Computed values

| Crystal | Space group | Case | Theory | Remark | Result | lab value |
|---|---|---|---|---|---|---|
| BaB2S4 | Cc | (100)-plane biaxial strain: +2.4%, cell clamped out of plane | GGA-PBEsol | - | theoretical smallest direct gap 2.685 eV | - |
| Hf5SiN8 | F-43m | - | r²SCAN | - | theoretical band gap 1.48 eV | - |
| B2 FeAl | - | [001] axis strained uniaxially by +2% | r²SCAN | - | density of states within about 0.2 eV of the Fermi level 0.765 states/eV per atom; mean Fermi velocity 2.780 10⁵ m/s; spin polarisation near the Fermi level -78.28 %; largest spin moment on one atom 0.892 μB; energy relative to the unstrained cell -2.023 meV/atom; uniaxial stress, positive in tension -8.374 GPa | unstrained FeAl (Pm-3m): ordered moment 0 μB (for Fe) |
| Cr2Te2P | - | nanosheet | GGA-PBEsol | not the ground state | net moment 0.70 μB/atom | - |
| LaNaTi2O6 | P4/mmm | - | GGA-PBE | - | elastic constant C33 309.4 GPa; elastic constant C44 81.80 GPa | - |
| Sr2HfMnO6 | I4/m | - | DFT-LDA | - | net moment 0.30 μB/atom | - |
| Fe2Mn | I4/mmm | [110] axis strained uniaxially by -3% | GGA-PBEsol | doubtful | density of states within about 0.2 eV of the Fermi level 1.100 states/eV per atom; mean Fermi velocity 3.229 10⁵ m/s; spin polarisation near the Fermi level -9.67 %; largest spin moment on one atom 1.557 μB; energy relative to the unstrained cell 4.654 meV/atom; uniaxial stress, positive in tension -4.911 GPa | - |
| Mn4Au3AgO12 | Im-3 | - | PBE+U | - | energy of formation -1.24 eV/atom | - |
| ordered Hf0.5Ti0.5GeO4 | Pmm2 | - | PBE+D3(BJ) | - | lattice constant a 3.069 Å; lattice constant b 3.680 Å; lattice constant c 11.88 Å; density 6.184 g/cm³; mean distance to the nearest neighbour 1.888 Å | - |
| Sb | Pm-3m | pressurized to 2 GPa | GGA-PBEsol | - | density of states within about 0.2 eV of the Fermi level 0.463 states/eV per atom; mean Fermi velocity 16.38 10⁵ m/s | - |
| HfNbIr2O8 | C2/m | - | SevenNet-0 (machine-learned potential) | - | bulk modulus 206 GPa | - |
| Ag2I3 | R-3c | pressurized to 3 GPa | DFT-LDA | doubtful: it relaxed to a cell whose proportions differ from the given one's by over 8% | volume 27.4 Å³/atom | - |
| ordered WSe1.5S0.5 | - | nanosheet | GGA-PBE | doubtful | electron affinity 3.37 eV | - |
| Ta4VN5 | P-6m2 | - | SCAN | - | volume 10.3 Å³/atom | - |
| La4FeSb9 | C2/m | - | GGA-PBE | - | net moment 0.00 μB/atom | - |
| MnFePtCo5 | Pmmm | [001] axis strained uniaxially by -1.2% | BLYP | - | net moment 1.49 μB/atom | - |
| AgGaSeTe | P4/mmm | - | PET-OMAD-S (machine-learned potential) | - | elastic constant C44 18.17 GPa; Poisson's ratio (Hill average) 0.351 | - |
| antiperovskite Ti3AlN | - | - | GGA-PBE | doubtful: it includes the strain energy of another functional's geometry | energy of formation -0.95 eV/atom | - |
| SbNiO3 | R3c | - | GGA-PBEsol | not the ground state | volume 11.5 Å³/atom | - |
| CdI2-type FeBr2 | - | [11-20] axis strained uniaxially by -2% | DFT-LDA | - | volume 22.4 Å³/atom | unstrained FeBr2 (P-3m1): volume 25.63 Å³/atom (293 K, diffraction) |
| ordered Si0.5Ge0.5 | P-6m2 | - | WC | - | volume 21.4 Å³/atom | - |
| ordered Sr0.5Ca0.5CrBi2 | P4mm | - | SevenNet-0 (machine-learned potential) | not the ground state | energy of formation -0.21 eV/atom | - |
| Cs3Sr | Pm-3m | - | optB88-vdW | - | elastic constant C44 2.69 GPa; Poisson's ratio (Hill average) 0.328 | - |
| InAlBN3 | P3m1 | - | PBE+D2 | doubtful: the gap is so narrow that the bands may be crossed or inverted | theoretical band gap 0.09 eV | - |